DFT-PBEsol predicts that rhombohedral Hg1 Mg1 Se1 Te1(11-20) (R3m) (film thickness 8.9 Å) has a γ_surf of 0.3 J m-2.
PET-OMat-S (machine-learned potential) predicts that cubic Rb2SnBr6 has a volume per atom of 37 Å³/atom.
Experiment gives Se1 Ta2 (P4/nmm) a volume of 18.67 Å³/atom (diffraction). DFT-PBE gives tetragonal Se1 Ta2 (P4/nmm) a volume per atom of 20 Å³/atom.
DFT-PBEsol gives θ-Al2O3(001) (film thickness 5.5 Å) an average nearest-neighbor distance of 1.759 Å, a geometric slab thickness excluding atomic radii of 4.304 Å and a closest atom–atom distance of 1.724 Å.